Simulation summary

compound & space group & system & functional & remark & result & observed \\
\hline
α-GeTe & R3m & - & optB88-vdW & - & isotropic shear modulus 23.6 GPa; isotropic Young's modulus 57.1 GPa; isotropic Poisson's ratio 0.211; elastic constant C11 85.2 GPa; elastic constant C12 17.2 GPa; elastic constant C13 19.4 GPa & shear modulus = 20 GPa (resonant ultrasound spectroscopy at room temperature), Young's modulus = 50.9 GPa (resonant ultrasound spectroscopy at room temperature), Poisson's ratio = 0.27 (resonant ultrasound spectroscopy at room temperature) \\
SrCa2(PO4)2 & R-3m, #166 & electron transport & HSE06+SOC & - & Seebeck coefficient at 900 K (doping 1e+18 per cm³) -745 μV/K; Seebeck coefficient at 900 K (doping 1e+19 per cm³) -547 μV/K; Seebeck coefficient at 900 K (doping 1e+20 per cm³) -350 μV/K; Seebeck coefficient at 900 K (doping 1e+21 per cm³) -161 μV/K & - \\
Rb2LaOsO6 (rubidium lanthanum osmium oxide) & Fm-3m, #225 & - & HSE06 & - & calculated band gap 0.79 eV & - \\
intermetallic SrAuZn & C2/m, #12 & - & r²SCAN & - & field gradient Vzz (Au) 11.4 ×10²¹ V/m²; field gradient's asymmetry (Au) 0.46 & - \\
intermetallic NiPd4Pt2 & Cmmm, #65 & - & r²SCAN & - & field gradient Vzz (Pt) -2.50 ×10²¹ V/m²; field gradient's asymmetry (Pt) 0.87 & - \\
Cs2Pb3HgBr8 & R3m & - & r2SCAN+rVV10 & - & field gradient Vzz (Hg) -5.93 ×10²¹ V/m²; field gradient's asymmetry (Hg) 0.00; quadrupole coupling size (Hg) 55.5 MHz; highest NQR line (Hg) 27.7 MHz & - \\
Tl2CeNp2S6 (thallium cerium neptunium sulfide) & C2/m, #12 & - & r2SCAN+rVV10 & - & sizes of spin moments (with spin-orbit coupling, Ce) 0.63 μB; sizes of spin moments (with spin-orbit coupling, Np) 3.27 μB; net spin moment (with spin-orbit coupling) 7.72 μB per formula unit & - \\
CuAu2Zn6 & C2/m & - & r²SCAN & - & field gradient Vzz (Au) 3.31 ×10²¹ V/m²; field gradient's asymmetry (Au) 0.28 & - \\
cubic boron arsenide & F-43m, #216 & C_As–Be_B center & HSE06 & - & binding energy (positive if they attract) (Be_B(-1) + C_As(-1) + h⁺ → Be_B–C_As(-1)) 0.33 eV; binding energy (positive if they attract) (Be_B(-1) + C_As(-1) → Be_B–C_As(-2)) -0.13 eV & - \\
La3FeC4 (lanthanum iron carbide) & C2/m, #12 & - & r2SCAN+SOC & - & orbital moments (spins along [−0.27 0 1], Fe) 0.050 μB; orbital moments (spins along b, Fe) 0.017 μB & - \\
intermetallic Sr5Mg24 & I-43m, #217 & - & r²SCAN & - & electrons outside the atoms per formula unit 1.82 & - \\
NbV2Pt8 & C2/m & - & r²SCAN & - & field gradient's asymmetry (V) 0.29 & - \\
Ti2FeCoRh2Al2 & P-4m2, #115 & - & r2SCAN+SOC & - & orbital moments (spins along c, Co) 0.037 μB; orbital moments (spins along a, Co) 0.036 μB & - \\
TiV5Mn4 & P4/mmm & - & r2SCAN+SOC & - & orbital moments (spins along a, Ti) -0.006 μB & - \\
KAgO (potassium silver oxide) & I4/mmm, #139 & K_i, in the growth that favours it most & r2SCAN with HSE06 band edges & - & formation energy with Fermi level in mid gap 0.71 eV & - \\
ZrCuAuAl & P-6m2 & 197Au Mössbauer spectrum & r²SCAN & - & quadrupole splitting (Au) 0.17 mm/s; field gradient Vzz (Au) 1.57 ×10²¹ V/m²; field gradient's asymmetry (Au) 0.00 & - \\
intermetallic La8IrAl2 & C2/m, #12 & - & r²SCAN & - & field gradient Vzz (Ir) 22.4 ×10²¹ V/m²; field gradient's asymmetry (Ir) 0.12; quadrupole coupling size (Ir) 442 MHz; highest NQR line (Ir) 222 MHz & - \\
PrInO$_{3}$ perovskite & - & praseodymium on the indium site, in the growth regime where the defect forms most readily & r2SCAN with HSE06 band edges & - & formation energy with Fermi level in mid gap 1.22 eV & - \\
BaZn2Si2O7 & Cmcm, #63 & La_Ba, in the growth that favours it most & r2SCAN with HSE06 band edges & further charges may be stable & formation energy with Fermi level in mid gap 0.03 eV & - \\
skutterudite rhodium triantimonide & - & on the HSE06 structure & G0W0@HSE06 & - & calculated least direct gap 0.13 eV & - \\
La4Au2O9 (lanthanum gold oxide) & Pbcn, #60 & - & r²SCAN & - & field gradient Vzz (Au) 12.0 ×10²¹ V/m²; field gradient's asymmetry (Au) 0.27; quadrupole coupling size (Au) 159 MHz; highest NQR line (Au) 80.3 MHz & - \\
LT-TiPtGe & - & electron transport & HSE06+SOC & - & Seebeck coefficient at 600 K (doping 1e+18 per cm³) -774 μV/K; Seebeck coefficient at 600 K (doping 1e+19 per cm³) -576 μV/K; Seebeck coefficient at 600 K (doping 1e+20 per cm³) -379 μV/K; Seebeck coefficient at 600 K (doping 1e+21 per cm³) -193 μV/K & - \\
FeCl6 & P-1 & - & r2SCAN+U+rVV10 shifted to the HSE06 gap & - & refractive index at 589 nm (at 42° from a) 1.94; refractive index at 589 nm (at 38° from c) 2.00; refractive index at 589 nm (at 30° from b) 3.73 & - \\
RbCeAuTe3 (rubidium cerium gold telluride) & Cmcm, #63 & - & r2SCAN+rVV10 & - & quadrupole coupling size (Au) 71.4 MHz; highest NQR line (Au) 35.7 MHz & - \\